Simulation summary

formula	space group	system	experimental value	theory	remark	result
tetragonal SnTe3	P4/nmm	-	-	HSE06 hybrid DFT	-	calculated band gap 0.00 eV
rhombohedral Ag3Cu2Al2	R3m	rhodium dopant on a copper site (Rh_Cu) (next to 6 Ag and 6 Cu), 1 out of 8	-	DFT-LDA	doubtful: it includes the strain energy of another functional's geometry	energy of substitution 0.13 eV
monoclinic LaSe2	P21/c	tellurium dopant on a selenium site (Te_Se) (next to 1 Se), 1 out of 16	LaSe2 (P21/c): band gap = 1.06 eV (film, optical transmission)	r²SCAN+D4	-	calculated widest band gap in the vicinity of the Fermi level 0.302 eV; calculated energy separation between the highest filled and lowest empty states 0.302 eV
trigonal TiMoS2Se2	P3m1	-	-	r²SCAN+D3(BJ)	-	N(E) within ~0.4 eV of E_F 0.265 states/eV per atom
orthorhombic WAlO4	Cmmm	-	-	DFT-LDA	-	N(E) within ~0.4 eV of E_F 0.206 states/eV per atom
Ce4N2Se3	-	(110) film, about 8 Å thick	-	DFT (PBEsol)	-	a 6.305 Å; lattice parameter b 8.082 Å; average nearest-neighbor distance 2.435 Å; out-of-plane distance between the outermost atoms 7.589 Å
tetragonal FeNi5	P4/mmm	(110) face, film thickness 6.9 Å	-	DFT-LDA	doubtful: it includes the strain energy of another functional's geometry	surface energy 3.14 J/m2
tetragonal NaMg2InSe4	I-42m	-	-	PET-MAD-S 1.6 (machine-learned potential)	-	lowest optical-branch frequency at the BZ center (negative for an imaginary mode) 66.80 1/cm
monoclinic Cu2HgGeS3Te	Cm	(010) face, film thickness 7.9 Å	-	r2SCAN meta-GGA	-	surface energy 0.36 J/m2
cubic WRuGe2	Fm-3m	neutral tungsten-on-ruthenium antisite defect (W_Ru), 32-atom host supercell	-	r²SCAN+SOC	-	N(E) within ~0.4 eV of E_F 0.795 states/eV per atom
monoclinic TaWS3Se	Pm	freestanding sheet, 1-layer	-	DFT-LDA	doubtful: it includes the strain energy of another functional's geometry	ΔE_f -0.98 eV atom⁻¹
rhombohedral Pt3Cu	R-3m	-	-	DFT (PBEsol)	-	volume 14.2 Å^3/atom
orthorhombic Sr2Pt3AuGa4	C222	aluminum dopant on a gallium site (Al_Ga) (site 1 of 3), 1 out of 12	-	HSE06 hybrid DFT	-	N(E) within ~0.4 eV of E_F 0.384 states/eV per atom
CaZn2O3	P3m1	Fe substituting for Zn (site 2 of 2), 1 in 8	-	WC	doubtful: the moment doesn't fit the electron count, so bands are partly filled on this k-mesh	net μ_spin per cell 4.376 μB; maximum spin magnetic moment on a single atom 3.302 μB
cubic Ni2B	Fm-3m	(110) face, film thickness 8.5 Å	-	DFT-LDA	doubtful: it includes the strain energy of another functional's geometry	surface energy 2.58 J/m2
Cu3Au-type MgPt3	-	-	MgPt3 (P4/mmm): volume = 14.00 Å³/atom (diffraction)	MS2	-	volume 14.8 Å^3/atom
cubic Sr3AlO	Pm-3m	chlorine dopant on an oxygen site (Cl_O), 1 out of 8	-	r2SCAN meta-GGA	-	N(E) within ~0.4 eV of E_F 0.608 states/eV per atom
cubic Sb5Se8	F-43m	-	-	HSE06 hybrid DFT	-	calculated band gap 0.00 eV
Cu2HgSiSe2Te2	Fmm2	(110) surface, 5.9 Å film	-	r2SCAN meta-GGA	-	surface energy 0.34 J/m2
monoclinic Ti3VC2N2	Cm	-	-	DFT (PBEsol)	-	volume 9.3 Å^3/atom
RuPdO4	-	(010)-cut slab, ~10 Å thick ({110} of the parent tetragonal lattice), outermost O replaced by N	-	DFT (PBEsol)	-	electron work function 5.75 eV
monoclinic Nb2NiPt	C2/m	-	-	SG4	-	calculated band gap 0.00 eV
orthorhombic AuCl2	Cmce	-	-	r²SCAN+D3(BJ)	-	N(E) within ~0.4 eV of E_F 0.467 states/eV per atom
orthorhombic LaFeCoAsN	Cmc21	-	-	DFT (PBEsol)	-	N(E) within ~0.4 eV of E_F 0.875 states/eV per atom; spin polarization ratio near the Fermi energy 7.88 %; maximum spin magnetic moment on a single atom 0.564 μB; energy of mixing ΔE_mix (reference states: LaCo2AsN and LaFe2AsN, both in space group Cmcm) 7.290 meV per atom